## monoclinic ordered Sc1.5Al1.5NO3 [C2/m]
evGW0@r2SCAN results
calculated band gap: 5.19 eV

## TiPtAuZn [I-4m2]
PBEsol results
remark: without LO-TO splitting
highest zone-center phonon frequency: 203 cm⁻¹

## tetragonal PdNi2Al [P4/mmm]
MACE-MPA-0 (machine-learned potential) results
remark: without LO-TO splitting
highest zone-center phonon frequency: 271 cm⁻¹

## ferroelectric LiNbO3, at 6 GPa
r2SCAN results
lattice constant a: 5.048 Å
lattice constant c: 13.71 Å
density: 4.866 g/cm³
mean distance to the nearest neighbour: 1.898 Å
shortest distance from Li to its first shell of neighbours: 1.989 Å
longest distance from Li to its first shell of neighbours: 2.186 Å
lab value: LiNbO3 (R3c) at ambient pressure: a = 5.148, c = 13.863 Å (hexagonal axes), density = 4.644 g/cm³ (single crystal, congruent composition)

## orthorhombic WInO4 [Cmmm], +3% biaxial strain in the (001) plane
PBEsol results
remark: without LO-TO splitting
highest zone-center phonon frequency: 710 cm⁻¹

## rhombohedral ordered Cd0.2Mg0.8S0.8Se0.2 [R3m]
PET-MAD-S 1.6 (machine-learned potential) results
volume: 23.9 Å³ per atom

## cubic ScZrGe4 [F-43m]
MACE-MPA-0 (machine-learned potential) results
remark: without LO-TO splitting
highest zone-center phonon frequency: 220 cm⁻¹

## cubic inverse perovskite Ca3GeO, at 4 GPa
BLYP results
calculated band gap: 0.00 eV
lab value: Ca3GeO (Imma) at ambient pressure: band gap = 0.8 eV (powder, diffuse reflectance)

## hexagonal ordered Mg0.5Hg0.5I [P63/mmc]
r2SCAN results
mean electronic relative permittivity: 3.468
long-wavelength refractive index (mean over directions): 1.862
birefringence (extraordinary less ordinary index): -0.153

## tetragonal LaFe2C2 [I4/mmm], +4.5% biaxial strain in the (001) plane, other dimensions held
r2SCAN results
mean distance to the nearest neighbour: 2.188 Å
shortest distance from C to its first shell of neighbours: 1.950 Å
longest distance from C to its first shell of neighbours: 1.950 Å

## tetragonal ordered Cs0.5K0.5HI2 [I422]
SCAN results
calculated band gap: 4.23 eV

## KCaClBr2 [Cmcm]
r2SCAN results
lattice constant a: 4.252 Å
lattice constant b: 14.09 Å
lattice constant c: 10.23 Å
density: 2.973 g/cm³
mean distance to the nearest neighbour: 2.890 Å
mean distance from K to its 8 nearest neighbours: 3.367 Å

## cubic Rb3InH6 [Fm-3m], on the lattice of Rb3RhH6
PBEsol results
lowest optical phonon at the zone centre (negative if imaginary): -330.2 cm⁻¹
mean electronic relative permittivity: 3.813
long-wavelength refractive index (mean over directions): 1.953
birefringence (extraordinary less ordinary index): 0.000

## orthorhombic HfPb2GeO8 [Cmm2]
HSE06 results
calculated band gap: 1.78 eV

## NbB4 [Immm], on the lattice of CrB4
MS-PBEl results
density of states within about 0.2 eV of the Fermi level: 0.240 states/eV per atom

## monoclinic Sc2InYN4 [P2/m]
N12 results
mean electron effective mass: 0.27 electron masses